Computed values

1. monoclinic Sn2Hf2S7Se (Cm, monoclinic): SevenNet-l3i5 (machine-learned potential) bulk modulus B0 36 GPa
2. tetragonal Ni3Co3Mn2 (P-4m2, tetragonal): MEAM (force field) bulk modulus B0 183 GPa
3. tetragonal Zn3SeTe2 (I-4m2, tetragonal): r²SCAN bulk modulus B0 54 GPa
4. monoclinic potassium indium diphosphate (C2, monoclinic): MACE-MPA-0 (machine-learned potential) bulk modulus B0 26 GPa
5. monoclinic ordered NiGe0.25Si0.75 (Pm, monoclinic): SevenNet-l3i5 (machine-learned potential) bulk modulus B0 173 GPa
6. cubic ordered InSb0.75P0.25 (P-43m, cubic): PET-OMat-S (machine-learned potential) bulk modulus B0 42 GPa
7. wurtzite gallium phosphide: GFN1-xTB (tight binding) bulk modulus B0 69 GPa [experiment: GaP (cubic, F-43m): bulk modulus = 89 GPa]
8. monoclinic PdIr3GeSi3 (Pm, monoclinic): PET-OMat-S (machine-learned potential) bulk modulus B0 183 GPa
9. rock-salt zirconium nitride (Fm-3m, cubic): r²SCAN bulk modulus B0 264 GPa [experiment: bulk modulus = 248 GPa]
10. 6H-zinc selenide, started as P63mc: GGA-PBEsol bulk modulus B0 65 GPa [experiment: ZnSe (F-43m): bulk modulus = 64.57 GPa]
11. trigonal Rb3As5O9 (P31m, trigonal): r²SCAN bulk modulus B0 16 GPa
12. tetragonal ZrSnBa2O6 (P4/mmm, tetragonal): MACE-MPA-0 (machine-learned potential) bulk modulus B0 141 GPa
13. Si2SnGe (P-4m2): LDA bulk modulus B0 71 GPa
14. tetragonal ScGaInSb3 (I4mm, tetragonal): MACE-MPA-0 (machine-learned potential) bulk modulus B0 45 GPa
15. wurtzite GaAs (P63mc): LDA bulk modulus B0 73 GPa [experiment: GaAs (F-43m): bulk modulus = 74.8 GPa]
16. half-Heusler NiTiSi: GGA-PBEsol bulk modulus B0 173 GPa
17. tetragonal zirconia: PET-OMAD-S+D3(BJ) (machine-learned potential) bulk modulus B0 192 GPa [experiment: ZrO2 (ZrO2 type, 7-coordinated, P21/c): bulk modulus = 210 GPa]
18. tetragonal Nb3Zr2C2N3 (I4mm, tetragonal): PET-MAD-S 1.6 (machine-learned potential) bulk modulus B0 236 GPa
19. Ti4CN3 (Pm-3m): GGA-PBE bulk modulus B0 272 GPa
20. Fe3Co2Ni2 (Cm): EAM (force field) bulk modulus B0 156 GPa
21. trigonal AlZrN2 (P-3m1, trigonal): PET-OMat-S (machine-learned potential) bulk modulus B0 222 GPa
22. BaTaO3 (Pm-3m): LDA bulk modulus B0 210 GPa
23. trigonal ordered Na1.5Li1.5Sb (P3m1, trigonal): GGA-PBE bulk modulus B0 22 GPa
24. tetragonal TaZrSi2 (P4/mmm, tetragonal): MACE-MPA-0 (machine-learned potential) bulk modulus B0 130 GPa